First-principles data

| formula | symmetry | case | functional | remark | result | expt. |
|---|---|---|---|---|---|---|
| 1T-VS2 | No. 164 | - | r²SCAN+D3(BJ) | - | a-axis length 3.176 Å; unit-cell edge length c 5.782 Å; crystallographic density D_x 3.784 g/cm^3; nearest-neighbor distance averaged over all atoms 2.335 Å; average layer spacing d_avg 5.782 Å | a = 3.29, c = 5.66 Å (octahedral, metal-rich sample) |
| Ta3CN2 | No. 155 | B_N, 1 out of 8 | DFT-PBE | - | a-axis length 5.205 Å; unit-cell edge length c 8.667 Å; mean distance between the dopant and its 6 nearest neighbours 2.267 Å; relative change in volume per atom 1.457 % | - |
| Zr2TiSnS8 | No. 12 | - | DFT-PBE | - | a-axis length 12.41 Å; b 7.396 Å; unit-cell edge length c 7.278 Å | - |
| PdCuSi4 | No. 166 | - | DFT-PBE | - | a-axis length 4.127 Å; unit-cell edge length c 19.21 Å; crystallographic density D_x 4.963 g/cm^3; nearest-neighbor distance averaged over all atoms 2.449 Å; average distance from Si to its 4 nearest neighbors 2.487 Å | - |
| PtHgIn | No. 131 | Au_Pt, Au doping level: 25% | DFT-PBEsol | - | a-axis length 4.509 Å; unit-cell edge length c 6.505 Å; mean distance between the dopant and its 8 nearest neighbours 2.828 Å; relative change in volume per atom 1.545 % | - |
| ordered Cd0.2Zn0.8Se | No. 160 | - | DFT-PBE | - | a-axis length 4.107 Å; unit-cell edge length c 50.62 Å; crystallographic density D_x 5.180 g/cm^3; nearest-neighbor distance averaged over all atoms 2.493 Å; minimum atomic pair distance r_min 2.470 Å | - |
| Ga5AlP6 | P3m1 | - | DFT-PBEsol | - | a-axis length 3.849 Å; unit-cell edge length c 18.84 Å | - |
| InTe | - | sheet | DFT-PBEsol | - | a-axis length 4.268 Å; nearest-neighbor distance averaged over all atoms 2.795 Å; thickness excluding van der Waals radii 5.544 Å; average distance from Te to its 3 nearest neighbors 2.830 Å | - |
| ordered Ta0.25Nb0.75C | No. 12 | H_C (next to 4 Nb and 2 Ta), H doping level: 12.5% | DFT-PBEsol | - | a-axis length 10.38 Å; b 3.141 Å; unit-cell edge length c 5.431 Å; mean distance between the dopant and its 6 nearest neighbours 2.267 Å; relative change in volume per atom -0.840 % | - |
| Li2CN2 | I4/mmm | S substituting for N, 1 in 18 | DFT-PBE | - | a-axis length 3.764 Å; unit-cell edge length c 8.786 Å; average distance from the impurity site to its closest neighbour 1.628 Å; relative change in volume per atom 4.098 % | - |
| LiMoC2 | No. 166 | Ti_Mo, 1 out of 7 | DFT (r2SCAN) | doubtful: the cells may differ in a second way, such as a distortion that only some of them made, so their differences needn't come from the stated change | a-axis length 3.107 Å; unit-cell edge length c 15.33 Å; mean distance between the dopant and its 6 nearest neighbours 2.129 Å; relative change in volume per atom 1.075 % | - |
| NiB | Cmcm | - | DFT-PBEsol | - | a-axis length 2.891 Å; b 7.312 Å; unit-cell edge length c 2.969 Å | a = 2.925, b = 7.396, c = 2.966 Å (diffraction, on the paper's own axes) |
| ZB InP | - | - | DFT-PBE | - | a-axis length 5.946 Å; crystallographic density D_x 4.606 g/cm^3; nearest-neighbor distance averaged over all atoms 2.575 Å; average distance from In to its 4 nearest neighbors 2.575 Å | a = 5.869 Å (zincblende, table headed low temperature), density = 4.78 g/cm³ (single crystal, 298 K) |
| y-Y2Si2O7 | - | - | DFT (r2SCAN) | - | a-axis length 5.038 Å; b 8.075 Å; unit-cell edge length c 7.342 Å | a = 5.036, b = 8.065, c = 7.327 Å (single crystal, single-crystal X-ray diffraction, on the paper's own axes) |
| Ta4Zn5 | I4/mmm | Ag substituting for Zn (12-fold site), 6.67% Ag | DFT-PBE | - | a-axis length 9.268 Å; unit-cell edge length c 3.463 Å; mean distance between the dopant and its 12 nearest neighbours 2.926 Å; relative change in volume per atom 0.763 % | - |
| ordered In0.8Al0.2P | No. 160 | Zn_In (site 2 of 4), Zn doping level: 25% | DFT-PBE | - | a-axis length 4.071 Å; unit-cell edge length c 50.16 Å; mean distance between the dopant and its 4 nearest neighbours 2.427 Å; relative change in volume per atom -4.964 % | - |